First-principles data

Tl2CdGeTe4 (I-42m) / DFT-r2SCAN / volume 32.9 Å³ per atom [expt.: volume 31.08 Å³/atom (175 K, diffraction)]
Rb4Sn9 (I4mm) / DFT-r2SCAN / computed band gap 1.19 eV
Cs2Hg3Ge2 (I213) / HSE06+D3 / net moment 0.00 μB per atom
ThTl2Po3 (C2/m) / r2SCAN+rVV10 / density 9.05 g/cm³ / cohesive energy 3.77 eV/atom
CuHgSBr (Pmma) / HSE06+D3 / energy of formation -0.38 eV per atom
SrCuSF (P4/nmm), gap: HSE06, wavelength: 589, thickness: 500 / r2SCAN+rVV10 with independent particles and HSE06's gap, at long wavelengths / long-wave refractive index by independent particles 2.21 / long-wave birefringence by independent particles 0.117
orthorhombic yttrium manganate / a study of an altermagnet's splitting in HSE06 (with r2SCAN's k-mesh correction) (remark: from a coarse k-mesh) / mean altermagnetic splitting in HSE06 0.014 eV
LaNi3B2 (P6/mmm), non-spin-polarized / DFT-r2SCAN / volume 11.7 Å³ per atom
Li2Fe3SbO8 (Cm) / DFT-HSE06 / net moment 0.36 μB per atom
Tl2HfI6 (P4/mnc) / DFT-HSE06 / computed least direct gap 2.91 eV
Rb3CrI5Cl (Amm2), transition: Néel / PBE+U linear response, mean field / mean-field Néel temperature by linear response 99 K
MnFe2O2F4 (Pbcn) / r2SCAN+U / largest altermagnetic splitting 0.03 eV / mean altermagnetic splitting 0.003 eV / lead of the best altermagnetic order over the best other 13.1 meV per magnetic atom
Cs2FeO(PO4) (Ama2) / r2SCAN+U / largest atomic moment 3.68 μB / magnetisation 0.00 T / lead of parallel spins over the best other order -219 meV per magnetic atom
Lu3H2O3F (P42mc), gap: HSE06, wavelength: 589, thickness: 500 / an independent-particle absorption spectrum (r2SCAN+rVV10, shifted to HSE06's gap) / Abbe number 40.4
Sr2Ni5O12 (P-1), no spin / r2SCAN+rVV10 / density 4.80 g/cm³ / cohesive energy 4.75 eV/atom
Ag2Hf3O7 (P63) / DFT-HSE06 / energy of formation -2.57 eV per atom